LDA gives a (11-20) slab of HfZrAsP [R3m, No. 160] (t_film = 7.3 Å) a density of electronic states g(E) within roughly 0.2 eV on either side of the Fermi level of 0.454 states/eV per atom. PBEsol predicts that FrGaS2 [C2/c, No. 15] has a calculated minimum direct energy gap of 2.961 eV. rev-vdW-DF2 predicts that a nanosheet of SrBi2O4 [R-3m, No. 166] (1L nanosheet) has a directional harmonic mean hole mass ⟨1/mh*⟩⁻¹ of 1.026 m_0. PBEsol+SOC predicts that PrAlGe [I41md, No. 109] has a density of electronic states g(E) within roughly 0.2 eV on either side of the Fermi level of 3.193 states/eV per atom, a max. atomic spin moment ms of 1.927 Bohr magnetons and a maximum absolute m_orb over all atomic sites of 1.994 Bohr magnetons. Experiment gives it an ordered moment of 2.29 μB (for Pr, at 1.6 K, by neutron diffraction, on a powder). r2SCAN+D3(BJ) predicts that As_Se in BaYAgS2Se [Cmcm, No. 63] (substitution level 1/6) has an energy of substitution of 2.33 eV. rVV10 gives S_Se[0] (site 5 of 5) in Hf5S3Se5Te2 [P3m1, No. 156] (45-atom supercell) a density of electronic states g(E) within roughly 0.4 eV on either side of the Fermi level of 0.251 states/eV per atom. PET-OMAD-S (machine-learned potential) gives CaZn3Ge2 [C2/m] a Voigt–Reuss–Hill shear modulus of 20.58 GPa, a Hill Young's modulus EH of 55.59 GPa, a VRH Poisson's ratio of 0.351, a longitudinal wave velocity of the polycrystalline aggregate of 3.931 km/s, a transverse sound velocity vt of the polycrystalline aggregate of 1.885 km/s and a Debye temperature from elastic constants of 239.8 K. TPSS predicts that He_i[0] in β-RbCO2 (32-atom simulation cell, with respect to the elemental phases) (remark: doubtful: it includes the strain energy of another functional's geometry) has an E_f of 0.53 eV.